First-principles data

- Zr3Mg (Pmmm, no. 47): HSE06 enthalpy of formation 0.07 eV/atom
- AgBiOSe (P4/nmm), +3% biaxial strain in the (110) plane: rMGGAC calculated energy band gap 0.98 eV; vs measured: unstrained AgBiOSe (P4/nmm): band gap = 0.96 eV (powder, optical characterization)
- Fe5Pb (P-3m1): PET-OMat-S (machine-learned potential) elastic stiffness constant C44 48.00 GPa, νH 0.331, polycrystalline P-wave velocity 4.107 km/s, polycrystalline shear wave velocity 2.064 km/s, Debye temperature (elastic) 288.1 K
- In2Ga5Sb4As3 (Cm): PET-OMAD-S (machine-learned potential) bulk modulus B 51 GPa
- Hf3S2Se2Te2 (P3m1, no. 156), (0001) plane strained biaxially by -2.25%, remaining dimensions unchanged: LDA density of states N(E) averaged over approximately EF ± 0.2 eV 0.245 states/eV per atom
- Ti6AgGe (P-6m2, no. 187): PET-OMat-S (machine-learned potential) enthalpy of formation -0.17 eV/atom
- Ti3InAl2 (P4/mmm, no. 123): PET-OMAD-S (machine-learned potential) bulk modulus B 107 GPa
- Cd3Be2S4Se (R3m, no. 160): PBEsol enthalpy of formation -0.66 eV/atom